Computed values

NbZr3C4 (space group R-3m) / the RPA on formation and cohesion (on r²SCAN's orbitals) / cohesive energy in the random-phase approximation 7.59 eV atom⁻¹
Al4ZnNi (space group I41/amd) / r2SCAN / total magnetic moment per atom 0.00 μB per atom
NbZrC2 (space group R-3m), (10-14) surface plane / r2SCAN / vacuum work function 3.53 eV
HgCu2Ce2 (space group Cmmm) / r2SCAN / calculated density 8.81 g/cm³ / ΔE vs. competing phases 3 meV/atom / E_coh 3.52 eV atom⁻¹ / N(EF) 0.93 per eV per atom
Cs2RbAu3As2 (space group R-3m) / r²SCAN+rVV10 / bulk elastic modulus 24 GPa
beta-Li3PO4 / r2SCAN / total magnetic moment per atom 0.00 μB per atom
MnNi6Al (space group Fm-3m) / r2SCAN / maximum local moment m_max 3.48 μB / μ0M 0.82 T / abs((N_↑ − N_↓)/(N_↑ + N_↓)) at EF 22 % / magnetic energy difference ΔE = E_other − EFM (lowest-energy other order) 36 meV per magnetic atom [experiment: MnNi6Al (alloy, Pm-3m): saturation moment per atom = 0.4662 μB (vibrating sample magnetometer down to 4.2 K)]
NiSeO4 (space group Cmcm) / r²SCAN+U / maximum local moment m_max 1.72 μB / μ0M 0.00 T / magnetic energy difference ΔE = E_other − EFM (lowest-energy other order) -12 meV per magnetic atom
PtGeTe (space group P213) / r2SCAN / calculated density 10.52 g/cm³ / ΔE vs. competing phases 29 meV/atom / E_coh 4.42 eV atom⁻¹
AlNaK2As2 (space group Ibam) / HSE06 / theoretical band gap 1.85 eV
NiNa2H5 (space group P4/nmm), reaction: release_H2 / the RPA on a reaction (on r²SCAN's orbitals) / RPA decomposition energy per H2 released -0.40 eV per molecule
Ba2H3Br (space group P-3m1) / r2SCAN / calculated density 4.53 g/cm³ / ΔE vs. competing phases -2 meV/atom / E_coh 3.23 eV atom⁻¹